formula  symmetry  theory  result  measured
molybdenum dinitride  P-6m2, no. 187  r2SCAN  computed direct band gap 1.30 eV  -
spinel CdGa2O4  Fd-3m  HSE06  computed direct band gap 3.50 eV; computed band gap with SOC 3.40 eV  band gap = 3.5 eV (powder, diffuse reflectance)
NaGaTe2  #140  HSE06  computed direct band gap 1.04 eV  -
ZrNb<sub>2</sub>O<sub>7</sub>  C2/c, no. 15  HSE06  computed direct band gap 4.50 eV; computed band gap with SOC 4.38 eV  -
lead sesquioxide  R-3, no. 148  HSE06  computed direct band gap 3.52 eV; computed band gap with SOC 3.19 eV; crystallographic density D<sub>x</sub> 7.80 g/cm³; energy relative to the most stable decomposition products 20 meV per atom  Pb2O3 (P21/c): density = 10.05 g/cm³ (298 K)
barium bismuthate  P-1, no. 2  HSE06  computed direct band gap 1.73 eV  -
InAlSb<sub>2</sub>  I-42d, no. 122  HSE06  computed direct band gap 1.26 eV; computed band gap with SOC 1.03 eV; crystallographic density D<sub>x</sub> 5.00 g/cm³; energy relative to the most stable decomposition products 2 meV per atom  -
Ba3Sn2O7  I4/mmm  r2SCAN  computed direct band gap 2.95 eV  -
pyrite-type zinc peroxide  -  r2SCAN  computed direct band gap 3.02 eV  -
CsAlS4  P4/ncc  HSE06  computed direct band gap 3.22 eV; computed band gap with SOC 3.05 eV  -
Sc<sub>2</sub>CS  P6<sub>3</sub>/mmc, no. 194  HSE06  computed direct band gap 1.30 eV  -
Sr<sub>3</sub>IrO<sub>6</sub>  Pa-3, no. 205  HSE06  computed direct band gap 1.87 eV  -
SbSe<sub>2</sub>  C2/m, no. 12  HSE06  computed direct band gap 1.75 eV  -
Ga3AlN4  Pmn21  HSE06  computed direct band gap 3.54 eV; crystallographic density D<sub>x</sub> 4.77 g/cm³; energy relative to the most stable decomposition products 147 meV per atom  Ga3AlN4 (alloy, P63mc): band gap = 3.95 eV (film, 106 nm, 300 K, spectroscopic ellipsometry)
Bi13O20  I23  r2SCAN  computed direct band gap 1.42 eV  -
MgPH  P4<sub>2</sub>/mbc, no. 135  HSE06  computed direct band gap 3.05 eV; crystallographic density D<sub>x</sub> 1.78 g/cm³; energy relative to the most stable decomposition products 42 meV per atom  -